PBEsol predicts that InGaZnO4 [R3m] (-0.75% uniaxial strain along [1-100]) has a lowest optical phonon at the zone centre (negative if imaginary) of 86.03 cm⁻¹.
AM05 gives MnRuP$_{4}$ [P2/m, monoclinic] (remark: doubtful: it includes the strain energy of another functional's geometry) an energy of formation of -0.59 eV/atom.
PET-MAD-S 1.6 (machine-learned potential) gives MgPb$_{4}$Se$_{5}$ [Immm, orthorhombic] a shear modulus (Hill average) of 21.73 GPa, a Young's modulus (Hill average) of 56.86 GPa, a highest zone-centre vibration of the computed cell of 218.2 cm⁻¹, a Poisson's ratio (Hill average) of 0.308, a longitudinal speed of sound in a polycrystal of 3.246 km/s and a transverse speed of sound in a polycrystal of 1.709 km/s.
PBEsol predicts that Cd2SiGePSbAs2 [P1] has a shear modulus (Hill average) of 29.45 GPa, a Young's modulus (Hill average) of 76.32 GPa, a highest zone-centre vibration of the computed cell of 433.8 cm⁻¹, an energy of mixing from Cd2Si2PSbAs2 and Cd2Ge2PSbAs2 in the C2 structure of -0.237 meV/atom, a Poisson's ratio (Hill average) of 0.296 and a longitudinal speed of sound in a polycrystal of 4.405 km/s.
r2SCAN gives PtAgZn$_{2}$ [Fm$\bar{3}$m, cubic] a density of 12.20 g/cm³, a mean distance to the nearest neighbour of 2.676 Å, a lattice constant a of 6.181 Å and a mean distance from the Pt site to its 8 nearest neighbours of 2.676 Å.
LAK gives rock-salt ScN [Fm-3m] (+3% biaxial strain in the (110) plane) a volume of 12.3 Å³/atom. Experimentally, unstrained ScN (Fm-3m) has a volume of 10.94 Å³/atom (diffraction).
r2SCAN predicts that RbGdIn2I6 [R3] has a bulk modulus of 11 GPa.
TM gives Mg$_{3}$TaN$_{3}$ [Cmcm, orthorhombic] (+2% biaxial strain in the (100) plane, other dimensions held) (remark: doubtful: the gap is so narrow that the bands may be crossed or inverted) a computed smallest direct gap of 0.022 eV.
PBEsol gives Sc$_{3}$MoRu$_{2}$ [P4/mmm, tetragonal] a density of states within about 0.2 eV of the Fermi level of 0.959 states/eV per atom, a shear modulus (Hill average) of 44.54 GPa, a Young's modulus (Hill average) of 120.8 GPa, an elastic constant C11 of 219.7 GPa, an elastic constant C12 of 122.8 GPa and an elastic constant C13 of 104.8 GPa.
LDA predicts that TaPdAl [I4mm, tetragonal] has a density of states within about 0.2 eV of the Fermi level of 0.339 states/eV per atom and a mean Fermi velocity of 4.806 10⁵ m/s.
OFR2 predicts that Sc3Sb [Pm-3n] has a density of states within about 0.2 eV of the Fermi level of 1.185 states/eV per atom.
SOGGA gives MgScTiCSn [Pmmm] a volume of 16.4 Å³/atom.
Tersoff (force field) gives zinc blende SiGe (+1.2% biaxial strain in the (110) plane) a volume of 21.6 Å³/atom.
SevenNet-0 (machine-learned potential) predicts that NiAgIn4 [P4/mmm] has a volume of 22.5 Å³/atom.
r2SCAN gives Ti$_{2}$Ni$_{2}$InBi [I$\bar{4}$2d, tetragonal] an energy of formation of -0.38 eV/atom.
r2SCAN gives PtCu$_{2}$ [Cmcm, orthorhombic] a lowest optical phonon at the zone centre (negative if imaginary) of 97.77 cm⁻¹.
r2SCAN predicts that Ti2N [P-3m1] has a resistivity times mean free path, ρλ (in the basal plane) of 9.317 10⁻¹⁶ Ω m² and a resistivity times mean free path, ρλ (along c) of 7.695 10⁻¹⁶ Ω m².
PBEsol gives LuMoO$_{4}$Br [P$\bar{1}$, triclinic] (+1.6% uniaxial strain along [001], other dimensions held) a computed smallest direct gap of 2.222 eV.
HSE06 gives Li$_{2}$TlI$_{3}$ [P$\bar{4}$m2, tetragonal] a computed band gap of 3.72 eV.
HSE06 gives SrLa [P$\bar{3}$m1, trigonal] (remark: doubtful) a mean Fermi velocity of 2.584 10⁵ m/s.
GFN1-xTB (tight binding) gives Ga$_{3}$AlNAs$_{3}$ [P3m1, trigonal] a lowest optical phonon at the zone centre (negative if imaginary) of 35.51 cm⁻¹.
MACE-MPA-0 (machine-learned potential) gives HfSeH$_{2}$ [R3m, rhombohedral] (-0.75% biaxial strain in the (0001) plane) a volume of 11.7 Å³/atom.
optB88-vdW gives LaCd$_{5}$ [P6/mmm, hexagonal] an energy of formation of -0.24 eV/atom.
PET-OMAD-S+D3(BJ) (machine-learned potential) gives BaMgSnSe$_{4}$ [P4/nbm, tetragonal] an elastic constant C44 of 8.24 GPa, a Poisson's ratio (Hill average) of 0.282, a longitudinal speed of sound in a polycrystal of 2.990 km/s, a transverse speed of sound in a polycrystal of 1.648 km/s and an elastic Debye temperature of 179.0 K.
AM05 predicts that HfMoGe [Pnma, orthorhombic] (+3% biaxial strain in the (100) plane) has a density of states within about 0.4 eV of the Fermi level of 0.507 states/eV per atom.
PBEsol gives LiBiOSe [P4/nmm, tetragonal] a static permittivity of 61.6.
r2SCAN gives FePt3 [I4/mmm] a density of 18.09 g/cm³, a mean distance to the nearest neighbour of 2.748 Å, a lattice constant a of 3.896 Å, a lattice constant c of 7.753 Å and a mean distance from the Pt site to its 12 nearest neighbours of 2.750 Å. When FePt3 (isoferroplatinum, Pm-3m) is measured, the density is 18.41 g/cm³ (calculated from X-ray cell).
PBEsol predicts that Co$_{3}$Rh [Pm$\bar{3}$m, cubic] has a net moment of 1.38 μB/atom.
BEEF-vdW predicts that Cs$_{2}$Bi$_{2}$O$_{5}$ [P1, triclinic] (-1.5% uniaxial strain along [100]) has a volume of 25.2 Å³/atom.
PET-MAD-S 1.6 (machine-learned potential) gives ZnMg$_{3}$SeTe$_{3}$ [Pmm2, orthorhombic] a volume of 30.5 Å³/atom.
RS-DDH predicts that Al$_{6}$P$_{5}$As [P$\bar{4}$m2, tetragonal] (+1.6% uniaxial strain along [001]) has a computed smallest direct gap of 2.239 eV.
optB88-vdW gives Cs$_{2}$Rb$_{3}$KAt$_{6}$ [Cm, monoclinic] an energy of formation of -1.63 eV/atom.